Calculated properties

With HSE06+D3, we obtain for MgB4O6(OH)2 (P2) an atomic volume of 7.6 Å³/atom.
With r²SCAN+U, we obtain for BiMn₇O₁₂ (#8) a largest site-resolved magnetic moment of 3.50 μB, a net magnetization of 1.55 T, an absolute value of the spin polarization at EF of 100 % and an energetic preference for ferromagnetism over the lowest-lying alternative ordering of 18 meV per magnetic atom.
Calculations on Zr₅NiSb₃ (#193) with r2SCAN yield an atomic volume of 20.6 Å³/atom.
Calculations on Li2Co3 (P4/nmm) with r2SCAN (remark: the magnetic order is undecided) yield a net magnetic moment μ of 1.12 μB per atom.
Calculations on Rb3Ni4F12 (P4/mmm) with r2SCAN yield an atomic volume of 13.4 Å³/atom.
Experiment gives MnHg (Pm-3m) an ordered moment of 3.9 μB (for Mn, neutron diffraction). Calculations on B2 MnHg with PBE yield a largest site-resolved magnetic moment of 3.87 μB, a net magnetization of 0.00 T, an absolute value of the spin polarization at EF of 0.0 % and an energetic preference for ferromagnetism over the lowest-lying alternative ordering of -102 meV per magnetic atom.
Calculations on Na₂CdS₂ (#14) with HSE06 yield a calculated E_gap of 2.67 eV.
Measurements on Pb2CrO5 (C2/m) find a band gap of 2.4 eV (film, spectral photoconductivity). Calculations on Pb₂CrO₅ (lead chromate oxide) (#12) with an optimally tuned hybrid with spin-orbit coupling yield a calculated E_gap of 3.04 eV.
With r2SCAN, we obtain for UNiP (#194) a formation energy per atom of -0.99 eV atom⁻¹.
Calculations on CuNbBr4Cl2 (P1) with r²SCAN+D4 yield a net magnetic moment μ of 0.00 μB per atom.
When RbPO3 (P21/c) is measured, the volume is 16.50 Å³/atom (diffraction). With r2SCAN, we obtain for RbPO₃ (rubidium metaphosphate) (#14) an atomic volume of 16.6 Å³/atom.
Experiment gives ReO3 (Pm-3m) a density of 7.43 g/cm³. Calculations on ReO3 (P6/mmm) with r2SCAN yield a mass per unit volume of 6.74 g/cm³, an energy above the convex hull of competing phases of 71 meV/atom, a cohesive energy (E_coh) of 5.71 eV atom⁻¹ and a DOS at the Fermi level of 0.45 per eV per atom.